Computed values

Within BEEF-vdW, ordered RuGe₀.₂₅Si₀.₇₅ (No. 146) (under an applied pressure of 2 GPa) is found to have a volume of 13.5 Å³/atom.

CsGeH3 (R3m) was studied in LDA, where its volume equals 17.0 Å³/atom.

CaPd₂Sb (No. 166) was studied in HSE06, where its volume equals 21.8 Å³/atom.

AgIr7 (P4/mmm) (-1.5% biaxial strain in the (110) plane) was studied in optPBE-vdW, where its volume equals 14.9 Å³/atom.

Within SOGGA11, Hf₂IrNi₃ (No. 166) is found to have a volume of 15.1 Å³/atom.

ordered In₀.₅Al₁.₅NAs (No. 156) (+0.5% equibiaxial strain in (11-20)) was studied in PBEsol, where its volume equals 17.5 Å³/atom.

Within HSE06, Si2GeC (P-4m2) is found to have a volume of 15.0 Å³/atom.

Within optB88-vdW, RbCdYF₆ (No. 149) is found to have a volume of 19.6 Å³/atom.

As measured, GaP (F-43m) has a volume of 20.24 Å³/atom (diffraction). Within r2SCAN, rocksalt gallium(III) phosphide is found to have a volume of 16.8 Å³/atom.

Sr₂HfTe₄ (No. 55) was studied in PET-OMat-S (machine-learned potential), where its volume equals 35.6 Å³/atom.

KSc2FeO6 (R-3) was studied in CHGNet 0.3.0+D3(BJ) (machine-learned potential), where its volume equals 13.1 Å³/atom.

MgHfN2 (I41/amd) was studied in LDA, where its volume equals 10.8 Å³/atom.

Within r²SCAN+rVV10, ZrPdNiAl (No. 216) is found to have a volume of 15.3 Å³/atom.

Within PBEsol, ordered Mg₀.₂Hg₀.₈S₀.₂Te₀.₈ (No. 119) (under an applied pressure of 4.5 GPa) is found to have a volume of 29.7 Å³/atom.

Within r2SCAN, MgInGaTe₄ (No. 82) is found to have a volume of 34.1 Å³/atom.

Within PBEsol, CrFe2Ir9 (P-3m1) is found to have a volume of 13.4 Å³/atom.